DFT results

Experimentally, unstrained BaZr0.5Sn0.5O3 (alloy, Pm-3m) has a band gap of 4.2 eV (UV-vis diffuse reflectance at room temperature). r²SCAN gives Ba2ZrSnO6 [P4/mmm] (+2.4% biaxial strain in the (001) plane, other dimensions held) a theoretical band gap E_g of 2.23 eV.
rev-vdW-DF2 predicts that WGeSiO6 [No. 3] (6 GPa) has a theoretical band gap E_g of 2.55 eV.